Simulation summary

cubic K$_2$TeBr$_6$, -1% uniaxial strain along [001] by HSE06 -> atomic volume 35.6 Å³/atom; vs expt.: unstrained K2TeBr6 (Fm-3m): volume 34.47 Å³/atom (diffraction)
HgZnSSe (R3m) by SCAN (remark: doubtful: it includes the strain energy of another functional's geometry) -> formation energy from the elements -0.47 eV per atom
orthorhombic WV$_2$Si$_6$ (C222, #21), +2% uniaxial strain along [001] by r2SCAN -> longest W bond length in the first coordination shell 2.645 angstrom, strain averaged over the two transverse directions -0.424 %
monoclinic Ge$_2$Bi$_2$Te$_5$ (Cm, #8), +1.6% biaxial strain in the (100) plane by r2SCAN -> atomic volume 34.2 Å³/atom